First-principles data

At the r²SCAN level, In2SbBi in P-4m2 (remark: doubtful: two programs disagree under PBEsol) shows a directionally averaged lattice thermal conductivity κ_L at 300 K of 6.537 W/(m·K), a κ_ph ∥ c at 300 K of 6.185 W/(m·K) and an isotopically pure lattice thermal conductivity κ_pure at 300 K, averaged over x, y and z of 6.547 W/(m·K).
According to rev-vdW-DF2, C in Fd-3m has a directionally averaged lattice thermal conductivity κ_L at 300 K of 2206 W/(m·K) and an isotopically pure lattice thermal conductivity κ_pure at 300 K, averaged over x, y and z of 3077 W/(m·K). When it is measured, the thermal conductivity is 2000 W/(m K) (diamond, 293 K).
According to GGA-PBEsol, rock-salt BaTe in Fm-3m has a directionally averaged lattice thermal conductivity κ_L at 300 K of 8.146 W/(m·K) and an isotopically pure lattice thermal conductivity κ_pure at 300 K, averaged over x, y and z of 8.380 W/(m·K).
At the GGA-PBEsol level, Ba2HfO4 in I4/mmm (remark: doubtful) shows a directionally averaged lattice thermal conductivity κ_L at 300 K of 3.083 W/(m·K), a κ_ph ∥ c at 300 K of 2.533 W/(m·K) and an isotopically pure lattice thermal conductivity κ_pure at 300 K, averaged over x, y and z of 3.087 W/(m·K).
According to PET-OMat-S (machine-learned potential), KTaO3 in Pm-3m has a directionally averaged lattice thermal conductivity κ_L at 300 K of 11.17 W/(m·K) and an isotopically pure lattice thermal conductivity κ_pure at 300 K, averaged over x, y and z of 11.22 W/(m·K). When it is measured, the thermal conductivity is 13.4 W/(m K) (300 K, 3-omega).
According to PET-MAD-S 1.6 (machine-learned potential), ordered Cd0.25Zn0.75O in P3m1 has a directionally averaged lattice thermal conductivity κ_L at 300 K of 14.25 W/(m·K), a phonon thermal conductivity κ_ph in the plane normal to c at 300 K of 17.13 W/(m·K), a κ_ph ∥ c at 300 K of 8.486 W/(m·K) and an isotopically pure lattice thermal conductivity κ_pure at 300 K, averaged over x, y and z of 15.21 W/(m·K).
At the PET-OMat-S+D3(BJ) (machine-learned potential) level, CdI2-type HfS2 (-4.5% uniaxial strain along [11-20]) shows a directionally averaged lattice thermal conductivity κ_L at 300 K of 12.29 W/(m·K), a phonon thermal conductivity κ_ph in the plane normal to c at 300 K of 16.82 W/(m·K), a κ_ph ∥ c at 300 K of 3.233 W/(m·K) and an isotopically pure lattice thermal conductivity κ_pure at 300 K, averaged over x, y and z of 12.38 W/(m·K).
At the PET-OMat-S+D3(BJ) (machine-learned potential) level, ZrSr6O8 in Fm-3m (at 2 GPa) shows a directionally averaged lattice thermal conductivity κ_L at 300 K of 5.972 W/(m·K) and an isotopically pure lattice thermal conductivity κ_pure at 300 K, averaged over x, y and z of 5.992 W/(m·K).